DFT results

Y2Pt6B (Fm-3m)
functional: PBEsol
remark: without LO-TO splitting
highest zone-center phonon: 534 cm-1

O6PbSc2Ti (R3, #146)
functional: HSE06
theoretical band gap: 3.79 eV

AsAu3Se4 (P-43m, #215)
functional: r2SCAN
formation energy: 0.18 eV/atom

2H-WS2 (P63/mmc)
functional: GFN1-xTB (tight binding)
remark: doubtful: it relaxed to a cell whose proportions differ from the given one's by over 8%
volume: 17.1 Å³/atom
experimental value: volume = 17.68 Å³/atom (diffraction)

BiF6Y (Fm-3m, #225)
functional: r2SCAN+D3(BJ)-ATM
formation energy: -3.43 eV/atom

AgCa2In (P4/mmm, #123)
functional: HSE06
formation energy: -0.36 eV/atom

AsLiPd5 (P4/mmm, #123)
functional: HSE06
lowest optical phonon at the zone centre (negative if imaginary): 83.28 cm⁻¹

phi-AgIn2 (I4/mcm)
functional: HISS
lowest optical phonon at the zone centre (negative if imaginary): 53.19 cm⁻¹

Ca2Cs4STe3 (Cm, #8)
functional: r2SCAN
remark: without LO-TO splitting
highest zone-center phonon: 278 cm-1

Ga2S2Se (Cc, #9), -1% isotropic strain within the (001) plane
functional: Hartree-Fock
remark: without LO-TO splitting
highest zone-center phonon: 430 cm-1

MgSbTl (P4/nmm, #129)
functional: GLLB-SC
hole mass (harmonic mean over directions): 0.273 m_e

ZnFeSe2 (P-4m2)
functional: rVV10
remark: not the ground state
density of states within about 0.2 eV of the Fermi level: 0.735 states/eV per atom
mean Fermi velocity: 1.689 10⁵ m/s
spin polarisation near the Fermi level: -80.60 %
shear modulus (Hill average): 13.93 GPa
Young's modulus (Hill average): 35.46 GPa
elastic constant C11: 67.52 GPa

Ag2As2BaCa (P-3m1, #164)
functional: PBEsol
remark: without LO-TO splitting
highest zone-center phonon: 198 cm-1

As2CdSi (P-4m2, #115)
functional: PET-OMAD-S (machine-learned potential)
remark: without LO-TO splitting
highest zone-center phonon: 397 cm-1

Se2Ta (P-6m2, #187), (0001)-plane biaxial strain: -3%, cell clamped out of plane
functional: r2SCAN+D3(BJ)
density of states within about 0.4 eV of the Fermi level: 0.613 states/eV per atom
energy relative to the unstrained cell: 29.67 meV/atom
mean in-plane stress, positive in tension: -7.559 GPa

Ag2Hf (P6/mmm, #191)
functional: PBEsol
density of states within about 0.2 eV of the Fermi level: 0.595 states/eV per atom
mean Fermi velocity: 5.368 10⁵ m/s
shear modulus (Hill average): 48.84 GPa
Young's modulus (Hill average): 130.3 GPa
elastic constant C11: 224.6 GPa
elastic constant C12: 113.1 GPa

CdI2-type PdTe2
functional: HSE06+D3(BJ)
volume: 22.8 Å³/atom
experimental value: volume = 23.90 Å³/atom (113 K, diffraction)

Ag3InSb2 (I4/mmm, #139)
functional: PET-OMat-S (machine-learned potential)
lowest optical phonon at the zone centre (negative if imaginary): -43.30 cm⁻¹

B2 CoFe (Pm-3m, #221)
functional: r2SCAN
lattice constant a: 2.838 Å
density: 8.339 g/cm³
mean distance to the nearest neighbour: 2.458 Å
shortest distance from Co to its first shell of neighbours: 2.458 Å
longest distance from Co to its first shell of neighbours: 2.458 Å
experimental value: a = 2.86 Å (wairauite), density = 8.23 g/cm³ (wairauite, calculated from X-ray cell)

Sn2Ge9Pb (P3m1)
functional: SevenNet-0 (machine-learned potential)
lowest optical phonon at the zone centre (negative if imaginary): 19.10 cm⁻¹

double perovskite Ba2HoO6Sb
functional: PBEsol
remark: not the ground state
volume: 14.8 Å³/atom

Cd3Mg2Se3Te3Zn (Cm, #8)
functional: PBEsol
lowest optical phonon at the zone centre (negative if imaginary): 37.02 cm⁻¹

A15 AuV3 (Pm-3n, #223)
functional: HSE06
formation energy: -0.04 eV/atom

Ga3MoZn3 (R-3m, #166)
functional: PBEsol
formation energy: -0.07 eV/atom